## NiCoIr₂ [No. 12], +1.5% axial strain in the [100] direction
BLYP results
net magnetization: 0.6 μB per atom

## Nb₆CN₅ [No. 155]
DFT-r2SCAN results
phonon-limited in-plane resistivity ρab at 300 K: 20.12 μΩ cm
c-axis electron-phonon resistivity at 300 K: 32.66 μΩ cm
electron-phonon coupling parameter: 0.217
conduction-electron mean free path at 300 K: 8.315 nm

## Ag₄PtPd₄ [No. 139]
PET-OMat-S (machine-learned potential) results
remark: without LO-TO splitting
top zone-centre optical mode: 168 cm⁻¹

## AlScYN₃ [No. 156]
PET-OMat-S (machine-learned potential) results
min. optical phonon freq. at Γ (imag. as negative): 139.6 cm⁻¹
mean phonon thermal conductivity κph at a temperature of 300 K: 6.486 W/m-K
in-plane (⊥ c) lattice thermal conductivity at 300 K: 6.368 W/m-K
c-axis lattice thermal conductivity at 300 K: 6.723 W/m-K
isotopically pure lattice thermal conductivity κ_pure at 300 K, averaged over x, y and z: 6.487 W/m-K

## CrYF₆ [No. 148], (0001) in-plane biaxial strain of -3%
r2SCAN+rVV10 results
net magnetization: 0.4 μB per atom

## HfPdZnSi2 [I-4m2]
optB88-vdW results
DOS within ~0.2 eV of EF: 0.313 states/eV per atom

## cotunnite HfO2 [Pnma], -1.2% biaxial strain in the (001) plane
DFT-HSE06 results
V/N: 10 Å3/atom
experimental value: unstrained HfO2 (P21/c): volume 11.53 Å³/atom (diffraction)

## AuCuLaGe₂ [No. 22]
DFT-PBEsol results
V/N: 19 Å3/atom

## ZnHg₂PbTe₄ [No. 25]
MACE-MPA-0 (machine-learned potential) results
V/N: 38 Å3/atom

## InGa3P3As [R3m], -1.5% biaxial strain in the (0001) plane, other dimensions held
DFT-HSE06 results
average distance from each atom to its closest neighbor: 2.393 Å
d_min(Ga–first shell): 2.359 Å
maximum first-shell bond length around gallium: 2.427 Å

## AlSc₂N₃ [No. 47]
DFT-PBEsol results
min. optical phonon freq. at Γ (imag. as negative): 113.0 cm⁻¹

## CuLaTe [No. 129]
DFT-HSE06 results
ΔEf: -0.9 eV atom⁻¹